AM05 predicts that Co2Al5 [P63/mmc] (remark: doubtful: the average over energy may be far from the value at the Fermi level itself, and can even change the other way) has an average DOS within approximately ±0.4 eV of the Fermi level of 0.286 states/eV per atom.
DFT (PBEsol) gives Y(La) in alpha-LaC2 (1-in-8 replacement) a unit cell dimension a of 3.859 Å, a lattice parameter c of 6.483 Å, an average distance from the dopant site to its 10 nearest neighbors of 2.687 Å and a ΔV_atom/V_atom of -2.247 %.
HSE06@PBE predicts that ordered GaP0.5As0.5 (11-20) [P3m1, No. 156] (3.9 Å slab) has a theoretical band gap Eg of 2.58 eV. In experiments on bulk GaP0.5As0.5 (alloy, F-43m), the band gap is 2.0 eV (300 K).
r2SCAN+rVV10 predicts that the (100) surface of CoNiSi4 [C2/m] (6.2 Å film) has a work function of 5.21 eV.
DFT (PBE) gives Li4Cd2SnGeS8 [Pm] a me* of 0.28 m₀.
DFT (PBE) predicts that TaNbFe4Al2 [R-3m, No. 166] has a lowest optical phonon frequency at Γ (imaginary shown as negative) of 139.3 cm^-1.
DFT (PBE) predicts that P(O) (next to 1 Cd and 3 Zn) in ordered Cd0.5Zn0.5O [R3m, No. 160] (7.14% P-doped) (remark: doubtful) has a net μ_spin per cell of 1.074 Bohr magnetons.
DFT (PBE) gives the (101) surface of L10 FePt [P4/mmm] (8.7 Å film) a total magnetic moment per atom of 1.66 Bohr magnetons per atom.